DFT results

Hf substituting for Mg in MgO2 [Pa-3] (1 in 8) was studied in DFT-PBEsol, where its calculated largest eigenvalue gap in the neighborhood of the Fermi level equals 2.003 eV and its calculated E_LUMO − E_HOMO equals 2.003 eV. Experiment gives MgO2 (Pa-3) an optical gap of 4.41 eV (nanostructure, UV-Vis absorption).

A Cl-on-Se substitution (site 2 of 9) in a sheet of HfSSe9Sn4 (1 in 18) was studied in DFT-PBEsol, where its calculated largest eigenvalue gap in the neighborhood of the Fermi level equals 0.273 eV and its calculated E_LUMO − E_HOMO equals 0.000 eV.

LuH2O2Cl [Pnma] was studied in B1WC, where its calculated largest eigenvalue gap in the neighborhood of the Fermi level equals 6.257 eV and its calculated E_LUMO − E_HOMO equals 6.257 eV.

Within mBJ, Hg substituting for Cd (site 2 of 3) in MgCd7S8 [P3m1] (1 in 14) is found to have a calculated largest eigenvalue gap in the neighborhood of the Fermi level of 2.628 eV and a calculated E_LUMO − E_HOMO of 2.628 eV.

Within DFT-PBEsol, a neutral In vacancy (8-fold site) in tetragonal F8GaIn5 [I-4, No. 82] (28-atom cell) is found to have a calculated largest eigenvalue gap in the neighborhood of the Fermi level of 1.054 eV and a calculated E_LUMO − E_HOMO of 0.000 eV.

rutile tin(IV) oxide [P42/mnm, No. 136] was studied in SOGGA11, where its calculated largest eigenvalue gap in the neighborhood of the Fermi level equals 1.583 eV and its calculated E_LUMO − E_HOMO equals 1.583 eV. As measured, it has a band gap of 3.6 eV (bulk).

Within DFT-HSE06, monoclinic iron(II) diphosphate (Fe2P2O7) [C2/m, No. 12] (remark: doubtful: the cells may differ in a second way, such as a distortion that only some of them made, so their differences needn't come from the stated change) is found to have a calculated largest eigenvalue gap in the neighborhood of the Fermi level of 3.717 eV and a calculated E_LUMO − E_HOMO of 3.717 eV.

Within DFT-HSE06, a Sn-on-Al substitution in orthorhombic Al2InN6Sc3 [Pmmm, No. 47] (1 in 8) is found to have a calculated largest eigenvalue gap in the neighborhood of the Fermi level of 1.960 eV and a calculated E_LUMO − E_HOMO of 0.000 eV.

rhombohedral La4O9Sr3 [R3, No. 146] was studied in DFT-PBEsol, where its calculated largest eigenvalue gap in the neighborhood of the Fermi level equals 3.023 eV and its calculated E_LUMO − E_HOMO equals 3.023 eV.

Within DSH, a Gd-on-Ba substitution in CaC2-type barium dioxide (1 in 8) (remark: doubtful) is found to have a calculated largest eigenvalue gap in the neighborhood of the Fermi level of 5.085 eV.

monoclinic Al5As6In [C2, No. 5] was studied in PBEsol+D3, where its calculated largest eigenvalue gap in the neighborhood of the Fermi level equals 1.429 eV and its calculated E_LUMO − E_HOMO equals 1.429 eV.

Within optB88-vdW, orthorhombic CdO5Zn4 [Imm2, No. 44] is found to have a calculated largest eigenvalue gap in the neighborhood of the Fermi level of 0.553 eV and a calculated E_LUMO − E_HOMO of 0.553 eV.

Within DFT (LDA), neutral Li at an interstitial site in hexagonal OSb2Sr2Zn2 [P63/mmc, No. 194] (42-atom cell) is found to have a calculated largest eigenvalue gap in the neighborhood of the Fermi level of 0.718 eV and a calculated E_LUMO − E_HOMO of 0.000 eV.

Within DFT-HSE06, an As-on-Si substitution in orthorhombic beryllium silicon nitride (1 in 8) is found to have a calculated largest eigenvalue gap in the neighborhood of the Fermi level of 3.288 eV, a calculated E_LUMO − E_HOMO of 1.537 eV, a total magnetization of the cell of 1 μB and a maximum site-projected spin moment of 0.221 μB.

Within DFT-r2SCAN, chalcopyrite silver gallium ditelluride is found to have a calculated largest eigenvalue gap in the neighborhood of the Fermi level of 0.747 eV and a calculated E_LUMO − E_HOMO of 0.747 eV. As measured, AgGaTe2 (I-42d) has a band gap of 1.32 eV (chalcopyrite, 300 K).

Cd5Zn3SSe7 [R3m] was studied in DFT-PBEsol, where its calculated largest eigenvalue gap in the neighborhood of the Fermi level equals 0.536 eV and its calculated E_LUMO − E_HOMO equals 0.536 eV.